Computed values

ordered Zn₀.₅Cd₀.₅Ga₀.₅Al₁.₅O₄ in R3m, rhombohedral, -0.75% biaxial strain in the (0001) plane by PBEsol -> cell length a 5.798 angstrom, length of lattice vector c 14.61 angstrom, crystal density 5.345 g cm⁻³, mean nearest-neighbour distance 1.937 angstrom, d_min(Ga–first shell) 1.980 angstrom, largest Ga–ligand distance in the first coordination shell 2.014 angstrom
AgGaTe₂ in I4/mcm, tetragonal by PBEsol -> cell length a 8.452 angstrom, length of lattice vector c 5.640 angstrom, crystal density 7.135 g cm⁻³, mean nearest-neighbour distance 2.831 angstrom [measured: AgGaTe2 (chalcopyrite, I-42d): density 6.05 g/cm³ (X-ray)]
hexagonal CsCdBr₃ by PBEsol -> cell length a 7.621 angstrom, length of lattice vector c 6.700 angstrom, crystal density 4.780 g cm⁻³, mean nearest-neighbour distance 2.974 angstrom [measured: a = 7.681, c = 6.726 Å (hexagonal), density 4.77 g/cm³ (hexagonal)]
cubic PbHfO₃, at 4 GPa by PBEsol -> cell length a 4.078 angstrom, crystal density 10.62 g cm⁻³, mean nearest-neighbour distance 2.208 angstrom, d_min(O–first shell) 2.039 angstrom, largest O–ligand distance in the first coordination shell 2.039 angstrom, relative change in volume ΔV/V0 -2.082 %
MgCdZnO3 in Cm, +1.5% biaxial strain in the (001) plane by PBE -> cell length a 12.45 angstrom, lattice parameter b 3.443 angstrom, length of lattice vector c 8.037 angstrom, crystal density 4.974 g cm⁻³, mean nearest-neighbour distance 2.038 angstrom, d_min(Zn–first shell) 1.991 angstrom
Ti₄Co₇Ge₆ in Im-3m, cubic, at 3 GPa by PBE -> cell length a 7.616 angstrom, crystal density 7.818 g cm⁻³, mean nearest-neighbour distance 2.453 angstrom, d_min(Co–first shell) 2.379 angstrom, largest Co–ligand distance in the first coordination shell 2.381 angstrom, relative change in volume ΔV/V0 -1.644 %
chalcopyrite MgSiP2 in I-42d, -1.6% uniaxial strain along [001] by PBEsol -> cell length a 5.768 angstrom, length of lattice vector c 9.915 angstrom, crystal density 2.302 g cm⁻³, mean nearest-neighbour distance 2.320 angstrom, d_min(P–first shell) 2.246 angstrom, largest P–ligand distance in the first coordination shell 2.246 angstrom [measured: unstrained MgSiP2 (I-42d): a = 5.72, c = 10.11 Å; unstrained MgSiP2 (chalcopyrite, I-42d): density 2.296 g/cm³ (X-ray)]
WP2 in Cmc21 by PBE -> cell length a 3.189 angstrom, lattice parameter b 11.21 angstrom, length of lattice vector c 5.003 angstrom, crystal density 9.127 g cm⁻³, mean nearest-neighbour distance 2.277 angstrom, d_min(P–first shell) 2.169 angstrom [measured: a = 3.168, b = 11.165, c = 4.975 Å (295 K, X-ray diffraction, on the paper's own axes), density 9.17 g/cm³ (MoP2 type)]
HfPt₃Si₄ in Pm, monoclinic, +0.8% uniaxial strain along [100] by r2SCAN -> cell length a 5.709 angstrom, lattice parameter b 3.626 angstrom, length of lattice vector c 6.213 angstrom, crystal density 11.31 g cm⁻³, mean nearest-neighbour distance 2.469 angstrom, d_min(Si–first shell) 2.416 angstrom
Ba₃ZrSn₂O₉ in P4/mmm, tetragonal, +2.4% biaxial strain in the (001) plane by PBE -> cell length a 4.305 angstrom, length of lattice vector c 12.38 angstrom, crystal density 6.405 g cm⁻³, mean nearest-neighbour distance 2.277 angstrom, d_min(Ba–first shell) 2.959 angstrom, largest Ba–ligand distance in the first coordination shell 3.044 angstrom
NbTi₃Si₄ in Pmmm, orthorhombic by PBEsol -> cell length a 3.549 angstrom, lattice parameter b 4.312 angstrom, length of lattice vector c 7.568 angstrom, crystal density 5.002 g cm⁻³, mean nearest-neighbour distance 2.585 angstrom, d_min(Si–first shell) 2.566 angstrom
WP in P-6m2, hexagonal, +2% uniaxial strain along [11-20] by PBE -> cell length a 3.250 angstrom, length of lattice vector c 3.197 angstrom, crystal density 12.04 g cm⁻³, mean nearest-neighbour distance 2.467 angstrom, d_min(W–first shell) 2.467 angstrom, largest W–ligand distance in the first coordination shell 2.478 angstrom [measured: unstrained WP (Pnma): density 12.4 g/cm³]
Ti₈C₅ in R-3m, rhombohedral, +1.5% uniaxial strain along [0001] by PBE -> cell length a 6.119 angstrom, length of lattice vector c 15.10 angstrom, crystal density 4.508 g cm⁻³, mean nearest-neighbour distance 2.119 angstrom, d_min(Ti–first shell) 2.108 angstrom, largest Ti–ligand distance in the first coordination shell 2.172 angstrom [measured: unstrained Ti8C5 (trigonal ordered, R-3m): a = 6.115, c = 14.9 Å]
SnSi2O6 in C222, +2% uniaxial strain along [010] by PBEsol -> cell length a 5.208 angstrom, lattice parameter b 9.725 angstrom, length of lattice vector c 5.802 angstrom, crystal density 3.061 g cm⁻³, mean nearest-neighbour distance 1.654 angstrom, d_min(O–first shell) 1.615 angstrom
In3GaTe4 in P3m1, +2% biaxial strain in the (0001) plane by PBE+D3(BJ) -> cell length a 4.335 angstrom, length of lattice vector c 17.15 angstrom, crystal density 5.501 g cm⁻³, mean nearest-neighbour distance 2.774 angstrom, d_min(Ga–first shell) 2.630 angstrom, largest Ga–ligand distance in the first coordination shell 2.762 angstrom
LuYAl2O6 in P4/mmm, at 1.5 GPa by PBEsol -> cell length a 3.666 angstrom, length of lattice vector c 7.331 angstrom, crystal density 6.975 g cm⁻³, mean nearest-neighbour distance 1.983 angstrom, d_min(O–first shell) 1.827 angstrom, largest O–ligand distance in the first coordination shell 1.839 angstrom
WReS4 in P-6m2, at 3 GPa by rev-vdW-DF2 -> cell length a 3.132 angstrom, length of lattice vector c 11.88 angstrom, crystal density 8.194 g cm⁻³, mean nearest-neighbour distance 2.405 angstrom, d_min(W–first shell) 2.407 angstrom, largest W–ligand distance in the first coordination shell 2.407 angstrom
IrO2 in P42/mnm by PBEsol -> cell length a 4.467 angstrom, length of lattice vector c 3.151 angstrom, crystal density 11.84 g cm⁻³, mean nearest-neighbour distance 1.951 angstrom [measured: a = 4.49, c = 3.14 Å (rutile), density 11.655 g/cm³]
PtBi₂ in P31m, trigonal, +1.2% biaxial strain in the (0001) plane by PBE -> cell length a 6.769 angstrom, length of lattice vector c 6.224 angstrom, crystal density 12.37 g cm⁻³, mean nearest-neighbour distance 2.817 angstrom, d_min(Bi–first shell) 2.767 angstrom, largest Bi–ligand distance in the first coordination shell 2.874 angstrom [measured: unstrained PtBi2 (pyrite, Pa-3): density 13.526 g/cm³ (298 K); unstrained PtBi2 (trigonal layered, noncentrosymmetric P31m): a = 6.571, c = 6.171 Å (single crystal, single-crystal X-ray diffraction)]
Ti2MoAlC2 in P63mc by PBE -> cell length a 3.051 angstrom, length of lattice vector c 18.54 angstrom, crystal density 5.390 g cm⁻³, mean nearest-neighbour distance 2.220 angstrom, d_min(Al–first shell) 2.807 angstrom, largest Al–ligand distance in the first coordination shell 3.051 angstrom
Zr₃S₄ in Cmmm, orthorhombic, -3% biaxial strain in the (100) plane by PBE -> cell length a 7.596 angstrom, lattice parameter b 9.891 angstrom, length of lattice vector c 3.555 angstrom, crystal density 4.997 g cm⁻³, mean nearest-neighbour distance 2.531 angstrom, d_min(Zr–first shell) 2.473 angstrom
Hf₃Ta₂S₆Se₄ in P3m1, trigonal, +1.2% biaxial strain in the (0001) plane by PBE+D3(BJ) -> cell length a 3.586 angstrom, length of lattice vector c 29.26 angstrom, crystal density 7.163 g cm⁻³, mean nearest-neighbour distance 2.554 angstrom, d_min(S–first shell) 2.505 angstrom, largest S–ligand distance in the first coordination shell 2.524 angstrom
Al5InN4As2 in Cm, +1.2% uniaxial strain along [001] by PBEsol -> cell length a 12.65 angstrom, lattice parameter b 3.451 angstrom, length of lattice vector c 8.306 angstrom, crystal density 4.314 g cm⁻³, mean nearest-neighbour distance 2.026 angstrom, d_min(In–first shell) 2.131 angstrom
K₂LiVS₄ in Fddd, orthorhombic, -1% biaxial strain in the (001) plane by PBEsol -> cell length a 5.706 angstrom, lattice parameter b 12.46 angstrom, length of lattice vector c 22.10 angstrom, crystal density 2.234 g cm⁻³, mean nearest-neighbour distance 2.451 angstrom, d_min(V–first shell) 2.147 angstrom